Simulation summary

According to HSE06@PBE, cubic perovskite YAlO3 (Pm-3m) has a theoretical E_gap of 4.71 eV.
According to LDA (VWN), Te2 Zr1 (P-3m1, no. 164) (-0.75% biaxial strain in the (0001) plane) has a theoretical E_gap of 0.00 eV.
At the GW (G₀W₀@PBE) level, Al2 O3 (R-3, no. 148) shows a theoretical E_gap of 8.58 eV. Experimentally, Al2 O3 (α, R-3c) has a band gap of 8.7 eV (single crystal).
According to GW (G₀W₀@PBE), wurtzite MgO (P63mc, no. 186) (at 4.5 GPa) has a theoretical E_gap of 5.89 eV. When MgO (Fm-3m) at ambient pressure is measured, the band gap is 7.8 eV.
According to PBEsol, rock-salt SnP (-3% uniaxial strain along [001]) has a theoretical E_gap of 0.00 eV.
According to LDA, TaWMo2Se8 (Cm) has a theoretical E_gap of 0.00 eV.
According to PBEsol, Cu3 Ni3 Sn2 (Amm2, no. 38) (-0.75% biaxial strain in the (001) plane) has a theoretical E_gap of 0.00 eV.
According to PBEsol, HfZr3O8 (Amm2) (+5.4% shear strain between [001] and [010]) has a theoretical E_gap of 4.08 eV.